Compound & Space group & Case & Method & Remark & Calculated energy band gap [eV] & experiment \\
\hline
YRuZn2 & I4/mmm & (100) surface, 6.0 Å film & DFT-r2SCAN & - & 0.00 & - \\
CaInBr3 & - & slab model of the (010) surface, about 14 Å thick, with Tl for the outermost In & DFT (LDA) & - & 2.54 & - \\
cubic MgCr5Se8 & F-43m, No. 216 & - & DFT-PBEsol & - & 0.00 & - \\
monoclinic VSn2S5Se & Cm, No. 8 & atomically thin sheet, 2 layers & r2SCAN+D3(BJ) & doubtful: so small a gap may close between the k-points & 0.08 & - \\
orthorhombic Ca2HgO3 & Immm, No. 71 & - & DFT-PBEsol & - & 0.67 & - \\
monoclinic AlGa3Ti2O10 & Cm, No. 8 & - & DFT-HSE06 & - & 4.75 & - \\
tetragonal Ca5Ag4Zn & P4/mmm, No. 123 & (110) surface plane, 10.3 Å film & DFT-HSE06 & - & 0.00 & - \\
monoclinic ordered Cd0.8Hg0.2Te & Cm, No. 8 & (010) surface plane, 9.2 Å film & vdW-DF3-opt2 & - & 1.10 & bulk Cd0.8Hg0.2Te (alloy, F-43m): band gap 1.05 eV (300 K, optical transmission) \\
W2SeTe3 & P2/m & sheet, 1 layer & r2SCAN+rVV10 & - & 1.28 & - \\
Sc4PdAg3 & P4/mmm & (110) surface, 4.7 Å film & DFT-HSE06 & - & 0.00 & - \\
tetragonal Sc2Sb & P4/nmm, No. 129 & (101) surface plane, 14.7 Å film & DFT-PBEsol & - & 0.00 & - \\
tetragonal K2SCl4Br2 & I4/m, No. 87 & (101) surface plane, 11.3 Å film & HSEsol & - & 2.76 & - \\
SrTl & - & slab model of the (110) surface, about 8 Å thick, with Li for the outermost Sr & DFT-HSE06 & - & 0.00 & - \\
tetragonal PtNi2Cu5 & I4/mmm, No. 139 & (100) surface plane, 5.4 Å film & HISS & - & 0.00 & - \\
rhombohedral NaGdSe2 & R-3m, No. 166 & (11-20) surface plane, 8.3 Å film & HSEsol & - & 2.61 & - \\
hexagonal Sr3MnN3 & P63/m, No. 176 & (0001) surface plane, 13.0 Å film & DFT-PBEsol & - & 0.00 & - \\
monoclinic Pd5Ag2 & C2/c, No. 15 & (100) surface plane, 12.3 Å film & DFT-HSE06 & - & 0.00 & - \\
orthorhombic LuSn2 & Cmcm, No. 63 & (001) surface plane, 6.4 Å film & HSE12 & - & 0.00 & - \\
trigonal RbLiGeF6 & P312, No. 149 & - & DFT-HSE06 & - & 8.68 & - \\
tetragonal Cs2GeF2Cl4 & I4/mmm, No. 139 & (100) surface plane, 14.0 Å film & DFT-HSE06 & - & 4.71 & - \\
monoclinic TiTa2Ge3Si3 & C2, No. 5 & (001) surface plane, 6.7 Å film & DFT-r2SCAN & - & 0.00 & - \\
cubic ZrAuZn2 & Fm-3m, No. 225 & (110) surface plane, 9.0 Å film & DFT-PBEsol & - & 0.00 & - \\
orthorhombic NbNiGe & Pnma, No. 62 & (100) surface plane, 9.4 Å film & DFT-r2SCAN & - & 0.00 & - \\
hexagonal Sr2Mg6Sn3 & P-62m, No. 189 & (10-10) surface plane, 14.9 Å film & DFT-r2SCAN & - & 0.00 & - \\
orthorhombic ScZnIn2 & Cmcm, No. 63 & (001) surface plane, 7.4 Å film & DFT-HSE06 & - & 0.00 & - \\
KAuBr3 & - & slab model of the (100) surface, about 11 Å thick (on the ordered crystal's own axes) & MS0 & - & 0.51 & - \\
orthorhombic MnRhP & Pnma, No. 62 & (001) surface plane, 7.0 Å film & DFT-HSE06 & - & 0.00 & - \\
trigonal In2AlN3 & P-3m1, No. 164 & (10-10) surface plane, 5.4 Å film & DFT-HSE06 & - & 0.00 & - \\
triclinic CuNbO3 & P-1, No. 2 & (010) surface plane, 9.0 Å film & DFT-r2SCAN & - & 1.34 & bulk CuNbO3 (C2/m): band gap 1.89 eV (powder, diffuse reflectance) \\
orthorhombic TiCu2 & Cmcm, No. 63 & (010) surface plane, 6.8 Å film & DFT-HSE06 & - & 0.00 & - \\
Cs4MgAsP & R3m & - & evGW0@r2SCAN & - & 1.49 & - \\
AuNiSb & F-43m & (110) surface, 8.5 Å film & HISS+SOC & - & 0.00 & - \\